Simulation summary

Task: estimate the MACE-MPA-0 (machine-learned potential) result for Sn_Si (site 3 of 5) in trigonal Ge2Si5C5 in P3m1, no. 156 (site fraction 1/20).
Answer: substitution energy -0.11 eV

Q: What does DFT-r2SCAN give for monoclinic HfZr4C5 in C2/m, no. 12?
A: The lattice constant a is 5.752 Å, the lattice constant b is 3.321 Å and the lattice constant c is 13.70 Å.

Q: What does BEEF-vdW give for Ta substituting for Nb (next to 4 Ge, 4 Nb, 4 Ni and 1 Si) in Nb2Ni2GeSi in P4mm (1 in 8)?
A: The density of states within about 0.4 eV of the Fermi level is 0.716 states/eV per atom.

Q: What does DFT-r2SCAN give for Zn_Pt in hexagonal Mg4IrPtAl2 in P-6m2, no. 187 (site fraction 1/4) (remark: doubtful)?
A: The density of states within about 0.4 eV of the Fermi level is 0.323 states/eV per atom.

Task: estimate the SevenNet-0 (machine-learned potential) result for Au7CdInGa2 in C2.
Answer: volume 20.0 Å³/atom

Q: What does PET-MAD-S 1.6+D3(BJ) (machine-learned potential) give for an atomically thin sheet of monoclinic Sn2S3Se in Cm, no. 8 (1-layer)?
A: The cleavage energy is 0.30 J/m2.

Task: estimate the SevenNet-l3i5+D3(BJ) (machine-learned potential) result for rhombohedral CaGeO3 in R-3, no. 148.
Answer: volume 11.8 Å³/atom
In experiments on CaGeO3 (Pnma), the volume is 10.32 Å³/atom (diffraction).

Task: estimate the DFT-r2SCAN result for Mo_Nb (site 3 of 3) in monoclinic Nb3WV2C6 in Pm, no. 6 (site fraction 1/6).
Answer: lattice constant a 5.341 Å, lattice constant b 3.085 Å, lattice constant c 7.502 Å, mean distance from the doped site to its 6 nearest neighbours 2.210 Å and change in volume per atom -0.518 %

Task: estimate the DFT-r2SCAN result for Ag_Ni in tetragonal ZrIr2Ni in P4/mmm, no. 123 (site fraction 1/8).
Answer: substitution energy 1.11 eV

Task: estimate the DFT-PBEsol result for tetragonal MoRuAl in I4mm, no. 107.
Answer: density of states within about 0.4 eV of the Fermi level 0.499 states/eV per atom

Task: estimate the DFT-r2SCAN result for the (001) surface of CoCrP2 in P21/m (5.8 Å film).
Answer: density of states within about 0.2 eV of the Fermi level 0.423 states/eV per atom, spin polarisation near the Fermi level 40.82 % and largest spin moment on one atom 2.595 μB

Task: estimate the DFT-PBEsol result for tetragonal SrMg5 in P4/mmm, no. 123 (remark: doubtful).
Answer: density of states within about 0.4 eV of the Fermi level 0.469 states/eV per atom

Q: What does r2SCAN+rVV10 give for Ti_Al in tetragonal Mg2AgAlTe4 in I-42m, no. 121 (site fraction 1/5)?
A: The net spin moment of the cell is 1 μB and the largest spin moment on one atom is 0.968 μB.

Q: What does DFT-PBEsol give for Cu_i[0] in orthorhombic Zn2SSe in Pmc21, no. 26 (32-atom host supercell, chemical potentials taken from the elemental phases)?
A: The formation energy is 2.71 eV.

Task: estimate the DFT-PBEsol result for monoclinic Zn2SnAs3 in Cc, no. 9 (remark: without LO-TO splitting).
Answer: highest zone-center phonon 229 cm-1

Q: What does DFT-PBEsol give for C_N in trigonal Th2NAsO in P3m1, no. 156 (site fraction 1/6) (remark: doubtful)?
A: The net spin moment of the cell is 0.236 μB and the largest spin moment on one atom is 0.052 μB.

Task: estimate the SevenNet-0 (machine-learned potential) result for monoclinic HfZrTiTe4Se2 in Cm, no. 8 (remark: doubtful: it includes the strain energy of another functional's geometry).
Answer: energy of mixing from HfZrTiTe6 and HfZrTiSe6 in the Cm structure -7.715 meV/atom

Task: estimate the DFT-r2SCAN result for the tetragonal TiAg2Al(110) surface in P4/mmm, no. 123 (4.2 Å slab).
Answer: mean distance to the nearest neighbour 2.671 Å, distance between the film's outermost nuclei 2.367 Å and shortest distance between two atoms 2.662 Å

Task: estimate the DFT-HSE06 result for Pb_In (4-fold site) in orthorhombic MgLa2Zn4In3 in C222, no. 21 (site fraction 1/9).
Answer: density of states within about 0.4 eV of the Fermi level 0.300 states/eV per atom

Task: estimate the DFT-PBEsol result for V_Nb[0] in tetragonal Cs2NbBr2I4 in I4/mmm, no. 139 (36-atom host supercell).
Answer: density of states within about 0.4 eV of the Fermi level 0.524 states/eV per atom

Task: estimate the DFT-HSE06 result for O substituting for N in MgCoNi2N in P2/m (1 in 6) (remark: doubtful: the cells may be in different spin or electronic states, so their differences needn't come from the stated change).
Answer: density of states within about 0.4 eV of the Fermi level 0.138 states/eV per atom, spin polarisation near the Fermi level -19.45 %, net spin moment of the cell 11.82 μB and largest spin moment on one atom 1.850 μB

Task: estimate the DFT-HSE06 result for the tetragonal Pb5SSe3Te(100) surface in I4mm, no. 107 (4.3 Å slab).
Answer: electron affinity 3.09 eV

Q: What does DFT-r2SCAN give for tetragonal Rb2AuBr4 in P4/mmm, no. 123?
A: The formation energy is -1.35 eV/atom.

Q: What does DFT-r2SCAN give for tetragonal Cr2InS4 in I41/amd, no. 141?
A: The lattice constant a is 7.343 Å and the lattice constant c is 10.38 Å.

Task: estimate the r2SCAN+SOC result for the orthorhombic V2AuS4(110) surface in Imm2, no. 44 (6.1 Å slab).
Answer: work function 5.00 eV

Task: estimate the DFT-HSE06 result for V_Pd[0] in tetragonal Y2Pt2Pd4B in I4/mmm, no. 139 (36-atom host supercell).
Answer: density of states within about 0.4 eV of the Fermi level 0.277 states/eV per atom

Q: What does BEEF-vdW give for Pd_Ag (site 3 of 4) in orthorhombic Ba3Ag8 in Immm, no. 71 (6.25% Pd-doped)?
A: The density of states within about 0.4 eV of the Fermi level is 0.375 states/eV per atom.

Q: What does DFT-PBEsol give for monoclinic In2GeTe6 in C2/c, no. 15?
A: The formation energy is -0.06 eV/atom.

Task: estimate the MEAM (force field) result for the rhombohedral Fe4Co3(10-11) surface in R-3m, no. 166 (10.1 Å slab).
Answer: surface energy 2.60 J/m2

Task: estimate the DFT-HSE06 result for the (010) surface of NbNiGe in Pnma (5.6 Å film) (remark: doubtful: it includes the strain energy of another functional's geometry).
Answer: surface energy 2.53 J/m2

Q: What does BLYP+SOC give for the orthorhombic CsNa2H3(010) surface in Immm, no. 71 (9.5 Å slab)?
A: The electron affinity is 0.71 eV.

Task: estimate the r2SCAN+D3(BJ) result for triclinic CuWO4 in P-1 (remark: not the ground state).
Answer: largest spin moment on one atom 0.705 μB
As measured, it has an ordered moment of 0.67 μB (for Cu).